Simulation summary

tetragonal Ba2RuPbO6 (P4/mmm, no. 123), under uniaxial strain of +3.6% in the [100] direction | PBE | maximum local spin moment 1.835 μB
cubic Y2CaS4 (Fd-3m, no. 227) | PET-OMAD-S+D3(BJ) (machine-learned potential) | average volume per atom 25.4 Å3/atom
monoclinic CdV3PbO9 (Cc, no. 9) | PBE+U | enthalpy of formation -2.15 eV atom⁻¹
aluminum nitride (AlN), keeping the GaN lattice | PBE+D3 | average electronic part of the relative permittivity 4.803 | n∞ (orientational average) 2.192 | refractive index difference ne − no 0.057; vs experiment: unstrained AlN (P63mc): electronic permittivity = 4.6; unstrained AlN (wurtzite, P63mc): refractive index = 2.25 (at 400 nm)
hexagonal Pd2IrNiGe2 (P-6m2, no. 187) | PET-OMat-S (machine-learned potential) | average volume per atom 14.5 Å3/atom
monoclinic NiCd2Al (Pm, no. 6) | r2SCAN (remark: doubtful: it includes the strain energy of another functional's geometry) | enthalpy of formation -0.05 eV atom⁻¹
monoclinic ordered Ta0.4Nb0.6P (C2/m, no. 12) | r2SCAN | mean distance between the phosphorus site and the 6 closest atoms 2.545 Å
hexagonal silica (SiO2) (P6_222, no. 180), (0001)-plane biaxial strain: +2.4% | PET-OMAD-S (machine-learned potential) | strain energy Es 6.811 meV/atom | average of the two in-plane principal stresses (tension taken as positive) 3.256 GPa
tetragonal W2Si3C5 (I-4m2, no. 119) | SCAN (remark: doubtful: it includes the strain energy of another functional's geometry) | enthalpy of formation 0.19 eV atom⁻¹
alpha-germanium nitride, under uniaxial strain of +2.4% in the [0001] direction | PBEsol | average volume per atom 12.6 Å3/atom
MgAg (R-3m) | SevenNet-0 (machine-learned potential) (remark: without LO-TO splitting) | top zone-centre optical mode 250 cm^-1
Ga4As3P (P-43m), on the lattice of In4As3P | PBE+D3(BJ) (remark: doubtful; without LO-TO splitting) | top zone-centre optical mode 241 cm^-1
ZrSi2O6 (C222), -1% uniaxial strain along [010] | PBEsol | average volume per atom 17.1 Å3/atom
orthorhombic titanium orthosilicate (TiSiO4) (Cmmm, no. 65), +2% strain along the [001] axis, no transverse cell relaxation | PBE (remark: without LO-TO splitting) | top zone-centre optical mode 808 cm^-1
cubic ordered Mg0.75Zn0.25O (Pm-3m, no. 221), sheared by +2.25% between the [001] and [110] axes | revPBE+U+D4 (remark: doubtful) | reciprocal of the direction-averaged inverse hole effective mass 1.006 m_0
lithium fluoride (LiF) | PBEsol | static k value 8.7; vs experiment: static permittivity = 8.9 (table mostly at 300 K)
hexagonal GaGe (P6_3mc, no. 186) | PBEsol | computed electronic band gap 0.00 eV
Hf3ZrSe8 (C2/m) | TPSS (remark: doubtful: it includes the strain energy of another functional's geometry) | enthalpy of formation -1.23 eV atom⁻¹
PbSrNb2O6 (P4/mmm) | MACE-MPA-0 (machine-learned potential) | enthalpy of formation -2.50 eV atom⁻¹
Mg4ZrSnO8 (P2/m), +3% biaxial strain in the (001) plane | rev-vdW-DF2 | reciprocal of the direction-averaged inverse hole effective mass 1.395 m_0
rhombohedral ScNaF4 (R-3m, no. 166) | PET-MAD-S 1.6 (machine-learned potential) | average volume per atom 12.0 Å3/atom; vs experiment: ScNaF4 (P31): volume = 12.50 Å³/atom (293 K, diffraction)
monoclinic ordered GeS0.125Se0.875 (Cm, no. 8), (001)-plane biaxial strain: +1.6% | rev-vdW-DF2 | cell length a 8.928 Å | length of lattice vector b 7.841 Å | c-axis length 10.85 Å | mass per unit volume 5.097 g/cm3 | ⟨dNN⟩ 2.554 Å | shortest bond length from S to its first coordination sphere 2.446 Å
tetragonal ordered Ba0.5Sr0.5NbO3 (P4/mmm, no. 123), 5 GPa | PBEsol | average volume per atom 12.9 Å3/atom
triclinic Li2BiAsCl12 (P-1, no. 2) | PBE | lowest optical-branch frequency at the BZ center (negative for an imaginary mode) -42.55 cm^-1
monoclinic TiV2NbO8 (Pm, no. 6) | PET-OMat-S (machine-learned potential) (remark: doubtful: it relaxed to a cell whose proportions differ from the given one's by over 8%) | GH 25.17 GPa | VRH-averaged elastic modulus E 69.64 GPa | ν (Hill average) 0.383 | polycrystalline longitudinal sound velocity 6.815 km/s | speed of sound (shear waves, polycrystal) 2.965 km/s | θD from elastic constants 381.0 K
AuBr (P42/ncm), -4.5% uniaxial strain along [100] | PBE+D4 | lowest optical-branch frequency at the BZ center (negative for an imaginary mode) 19.53 cm^-1
Co2PtNi9 (P4/mmm) | PBE | N(E) within ~0.4 eV of EF 1.440 states/eV per atom | spin polarisation in the vicinity of the Fermi level -66.41 % | maximum local spin moment 1.807 μB
trigonal HfTiTaN3 (P-3m1, no. 164), ordered, space group P-3m1, 0% unlike pairs | optB88-vdW (remark: doubtful: it includes the strain energy of another functional's geometry) | energy relative to the P3m1 ordering 17.76 meV/atom
La5Si5I3 (C2/m) | PBEsol | cell length a 23.84 Å | length of lattice vector b 4.198 Å | c-axis length 15.65 Å | mass per unit volume 5.500 g/cm3 | ⟨dNN⟩ 2.850 Å | cell angle beta (conventional cell) 110.3 deg
orthorhombic GeSc2SeTe3 (Imm2, no. 44) | PET-OMat-S (machine-learned potential) | average volume per atom 28.2 Å3/atom
α-rhodium(III) oxide, (0001) in-plane biaxial strain of +3%, no out-of-plane cell relaxation | PBE (remark: without LO-TO splitting) | top zone-centre optical mode 529 cm^-1
orthorhombic Ti2NbVO8 (Immm, no. 71), (010)-plane biaxial strain: -0.8% | PBEsol | cell length a 5.849 Å | length of lattice vector b 6.546 Å | c-axis length 6.536 Å | mass per unit volume 4.878 g/cm3 | ⟨dNN⟩ 1.947 Å | shortest bond length from Ti to its first coordination sphere 1.932 Å